Calculated properties

When V4SiTe8 (space group F-43m) is calculated with HSE, the magnetic moment per atom is 0.61 μB per atom.

We ran WC on MnFe$_2$Sn (space group Fm$\bar{3}$m) (remark: not the ground state) and found that its magnetic moment per atom is 0.77 μB per atom. In experiments on MnFe2Sn (P63/mmc), the saturation moment per atom is 1.468 μB (polycrystal, 10 K).

When Sc$_3$Co$_6$Cd$_2$In (space group C2/m) is calculated with GGA-PBEsol, the magnetic moment per atom is 0.09 μB per atom.

When NiF3 (space group Pm-3m) (on the lattice of TiF3) is calculated with r²SCAN (remark: doubtful), the magnetic moment per atom is 0.35 μB per atom.

When Sr$_3$CoO$_6$ (space group C2/m) is calculated with r²SCAN+rVV10, the magnetic moment per atom is 0.30 μB per atom.

When pyrochlore Lu$_2$V$_2$O$_7$ (space group Fd$\bar{3}$m) (-1.2% uniaxial strain along [110]) is calculated with HSE, the magnetic moment per atom is 0.18 μB per atom. Experimentally, Lu2V2O7 (Fd-3m) has a net moment of 0.176 μB/atom (at 5 K, by magnetisation measurements, on a polycrystal).

We ran HSE12s on CoPt2Cu (space group P4/mmm) and found that its magnetic moment per atom is 0.74 μB per atom.

When MnCo4Pd (space group P2/m) is calculated with GGA-PBEsol, the magnetic moment per atom is 1.68 μB per atom.

We ran HISS on CdVO$_3$ (space group Cmcm) and found that its magnetic moment per atom is 0.20 μB per atom. When CdVO3 (Pnma) is measured, the net moment is 0.2 μB/atom (roughly, at 2 K, by SQUID magnetometry, on a polycrystal).

We ran PBEsol+U on cubic MnZrF6 (space group Fm-3m) and found that its magnetic moment per atom is 0.62 μB per atom.

We ran HSE on FeN$_4$ (space group P$\bar{1}$) and found that its magnetic moment per atom is 0.00 μB per atom.

When Ru2Si (space group P-62m) (on the lattice of Pd2Si) is calculated with GGA-PBEsol, the magnetic moment per atom is 0.11 μB per atom.

We ran optB88-vdW+SOC on VTi$_2$Se$_6$ (space group R$\bar{3}$) (on the lattice of SnTi2Se6) and found that its magnetic moment per atom is 0.14 μB per atom.

We ran rev-vdW-DF2 on AuO$_2$F$_6$ (space group P$\bar{1}$) (at 1 GPa) and found that its magnetic moment per atom is 0.11 μB per atom.

When Rb$_2$CrF$_5$ (space group P4/mmm) (+4.5% biaxial strain in the (001) plane) is calculated with PBEsol+SOC, the magnetic moment per atom is 0.00 μB per atom.

We ran HSE on Gd$_2$Co$_2$Si$_5$Ge (space group Amm2) and found that its magnetic moment per atom is 1.39 μB per atom.

We ran r²SCAN on K$_2$MnCl$_5$Br (space group I4mm) and found that its magnetic moment per atom is 0.33 μB per atom.

When V$_6$PdSb (space group Pm$\bar{3}$) is calculated with rSCAN, the magnetic moment per atom is 0.36 μB per atom.

We ran AM05 on γ′-Co$_4$N (+1.5% biaxial strain in the (111) plane) and found that its magnetic moment per atom is 1.24 μB per atom.

When Mn$_2$PtB$_2$ (space group Cmmm) is calculated with HSE, the magnetic moment per atom is 1.67 μB per atom.

We ran HSE on Fe$_5$Pt (space group Cmmm) and found that its magnetic moment per atom is 2.62 μB per atom.

We ran LDA (VWN) on Mg$_2$Co$_3$Ga (space group R$\bar{3}$m) (+1% biaxial strain in the (0001) plane) and found that its magnetic moment per atom is 0.57 μB per atom.

We ran r²SCAN on Fe$_3$IrN (space group Pm$\bar{3}$m) and found that its magnetic moment per atom is 1.88 μB per atom.

We ran HSEsol on MnPdNi10 (space group C2/m) and found that its magnetic moment per atom is 1.06 μB per atom.

When YTiBr$_2$Cl$_4$ (space group P1) is calculated with r²SCAN+D3(BJ), the magnetic moment per atom is 0.12 μB per atom.

When Pt$_3$Ni$_2$ (space group C2/m) is calculated with HISS, the magnetic moment per atom is 0.75 μB per atom.

When Mn$_2$Sn (space group I4/mmm) is calculated with HSE (remark: doubtful: it relaxed to a cell whose proportions differ from the given one's by over 8%), the magnetic moment per atom is 2.56 μB per atom. In the lab, Mn2Sn (P63/mmc) shows a saturation moment per atom of 0.9 μB.

When CoPtF$_6$ (space group R$\bar{3}$) is calculated with TASK, the magnetic moment per atom is 0.38 μB per atom.

We ran r²SCANh on MnS (space group Cmc2$_1$) and found that its magnetic moment per atom is 0.00 μB per atom.

When V$_2$MoFe (space group F$\bar{4}$3m) is calculated with r²SCAN (remark: doubtful), the magnetic moment per atom is 0.27 μB per atom.

When Sr$_2$IrNiO$_6$ (space group I4/m) is calculated with r²SCAN, the magnetic moment per atom is 0.50 μB per atom.

When MnCo$_2$Ni$_2$ (space group C2/m) is calculated with PBEsol+SOC, the magnetic moment per atom is 1.18 μB per atom.